{"compound": "BeZnS2", "space_group": "I-42d, #122", "system": "Ga_Zn, 1 out of 8", "method": "PBEsol+D3(BJ)", "remark": "doubtful", "net spin moment of the cell [μB]": 0.100, "largest spin moment on one atom [μB]": 0.025}
{"compound": "Fe6Ge2P", "space_group": "P-62m, #189", "system": "neutral V_Ge, 27-atom cell, chemical potentials of the pure elements", "method": "HSE06", "remark": "doubtful: it includes the strain energy of another functional's geometry", "formation energy [eV]": -0.05}
{"compound": "Ba2Cu3O5", "space_group": "Cmmm, #65", "system": "(100) surface, 5.9 Å thick film", "method": "LDA", "density of states within about 0.2 eV of the Fermi level [states/eV per atom]": 0.368}
{"compound": "CdS", "space_group": "Pmmn", "system": "(010) surface, 12.7 Å film", "measured": "CdS (P63mc): ionisation energy = 7.26 eV (photoemission)", "method": "TASK", "ionization energy [eV]": 6.18}